Computed values

Lu₂Sc₂Hf₃O₁₂ (space group P1̄) by PBE -> calculated Eg 4.35 eV
RbAlSb₂ (space group P2₁) by r2SCAN+rVV10 -> calculated Eg 1.12 eV
H2TeO4 (space group P21/c) by HSE06 -> calculated Eg 3.91 eV
Pb2La2O7 (space group Fd-3m) by r2SCAN -> calculated Eg 1.43 eV
AgCaTeF (space group P4/nmm) by HSE06 -> calculated Eg 2.31 eV
SnSe (space group P4₁2₁2) by r2SCAN -> calculated Eg 0.86 eV [observed: SnSe (Pnma): band gap = 0.88 eV (polycrystal, 95% dense, UV-Vis-NIR reflectance)]
CaB₂O₄ (space group C2/c) by HSE06 -> calculated Eg 7.27 eV
LiBe₂(BO₃)F₂ (space group R32) by HSE06 -> calculated Eg 8.17 eV
ScPtBe (space group P63/mmc) by r2SCAN -> calculated Eg 0.00 eV
CsSb2F7 (space group C2/c) by HSE06 -> calculated Eg 5.65 eV
Li₃P₇ (space group P2₁2₁2₁) by r2SCANh -> calculated Eg 2.61 eV
Sr(OH)₂·H₂O (space group Pmc2₁) by HSE06 -> calculated Eg 6.33 eV